Task: estimate the GGA-PBEsol result for CuAu-ordered InGaP2 (P-4m2).
Answer: compression modulus 75 GPa

Q: What does MACE-MPA-0+D3(BJ) (machine-learned potential) give for ZrV$_{2}$O$_{6}$H$_{2}$ (P$\bar{3}$m1) (remark: doubtful: it relaxed to a cell whose proportions differ from the given one's by over 8%)?
A: The compression modulus is 43 GPa.

Task: estimate the GGA-PBEsol result for Hf$_{2}$V$_{2}$CN$_{3}$ (C2/m).
Answer: compression modulus 271 GPa

Q: What does EAM (force field) give for Fe$_{2}$PtNi$_{9}$ (P4/mmm)?
A: The compression modulus is 176 GPa.

Task: estimate the SevenNet-0 (machine-learned potential) result for ZrTiSi2 (Pmc21).
Answer: compression modulus 144 GPa

Task: estimate the GGA-PBE result for ordered Si$_{0.125}$Ge$_{0.875}$ (P$\bar{4}$3m).
Answer: compression modulus 55 GPa

Task: estimate the SevenNet-0 (machine-learned potential) result for MgSiO3 (Ibam).
Answer: compression modulus 116 GPa
As measured, MgSiO3 (enstatite, orthorhombic pyroxene) has a bulk modulus of 107.8 GPa (298 K, adiabatic, isotropic average).

Task: estimate the GGA-PBE result for RuZnB$_{4}$ (Pmm2).
Answer: compression modulus 210 GPa

Q: What does GGA-PBEsol give for ordered Ga$_{0.2}$Al$_{0.8}$Sb (R3m)?
A: The compression modulus is 53 GPa.

Task: estimate the PET-MAD-S 1.6 (machine-learned potential) result for rock-salt ScN (Fm$\bar{3}$m).
Answer: compression modulus 202 GPa
Experiment gives it a bulk modulus of 221 GPa (powder, synchrotron XRD in a diamond anvil cell to 53.9 GPa).

Task: estimate the MACE-MPA-0 (machine-learned potential) result for HfTaZr6Si8 (Pm).
Answer: compression modulus 156 GPa

Q: What does PET-MAD-S 1.6 (machine-learned potential) give for ordered Ta$_{0.5}$Nb$_{0.5}$As$_{0.75}$P$_{0.25}$ (P1)?
A: The compression modulus is 163 GPa.